Calculated properties

3R graphite (C), pressure: 4.5 GPa
functional: LDA
lowest optical-branch frequency at the BZ center (negative for an imaginary mode): 815.1 cm^-1

Zr-Ti-Li-In compound ZrTiLiIn [No. 99]
functional: PBEsol+DMFT
largest screened d-shell local moment in the paramagnetic phase: 0.273 μB
maximum short-time (τ = 0) d-shell moment: 1.732 μB
effective mass enhancement: 1.181

C15 TaV2 [Fd-3m], +0.8% biaxial strain in the (111) plane
functional: r2SCAN+D3(BJ)-ATM
volume: 14.8 A^3/atom
measured: unstrained TaV2 (Fd-3m): volume = 15.29 Å³/atom (diffraction)

InBiSb2S6 [No. 8], pressure: 4 GPa
functional: rVV10
lowest optical-branch frequency at the BZ center (negative for an imaginary mode): 55.53 cm^-1

In2ZrF6 [P-3m1], -1.2% biaxial strain in the (0001) plane
functional: rVV10
ΔE vs. the undeformed cell: 0.717 meV/atom
direction-averaged in-plane stress σip (positive for tension): -0.549 GPa

BiCa4TeSBr [No. 119]
functional: BEEF-vdW
G_Hill: 22.38 GPa
Hill-averaged Young's modulus: 55.13 GPa
ω_max(Γ) of the simulation cell: 204.2 cm^-1
mixing energy relative to Ca4BiTe2Br and Ca4BiS2Br in the I4/mmm structure: 1.085 meV/atom
polycrystalline Poisson's ratio ν (Hill average): 0.232
longitudinal sound velocity vl (polycrystalline): 3.963 km s⁻¹

Ti4PdAg [Cmmm]
functional: r²SCAN
volume: 16.5 A^3/atom

strontium zinc nitride (Sr3ZnN) [No. 221]
functional: HSE03
theoretical bandgap: 0.00 eV